- tetragonal NiCuSn<sub>4</sub> (No. 123): r²SCAN cell volume per atom 21.1 Å^3/atom
- rhombohedral Ge4SSeTe2 (R3m), at 4.5 GPa: r²SCAN cell volume per atom 22.5 Å^3/atom
- rhombohedral CIn<sub>4</sub>Cl<sub>6</sub>O (No. 160): r²SCAN+D3(BJ) cell volume per atom 30.2 Å^3/atom
- rhombohedral MgZrN<sub>2</sub> (No. 166), under 15 GPa pressure: WC cell volume per atom 10.6 Å^3/atom
- orthorhombic AlPO<sub>4</sub> (No. 65): OFR2 cell volume per atom 8.1 Å^3/atom [measured: AlPO4 (P3121): volume 12.86 Å³/atom (diffraction)]
- trigonal V<sub>2</sub>TaNbN<sub>4</sub> (No. 156): GGA-PBEsol cell volume per atom 11.5 Å^3/atom
- tetragonal LaHf<sub>2</sub>Al<sub>4</sub> (No. 139): OFR2 cell volume per atom 20.6 Å^3/atom
- rhombohedral PdAlO<sub>2</sub> (No. 166): LDA cell volume per atom 10.0 Å^3/atom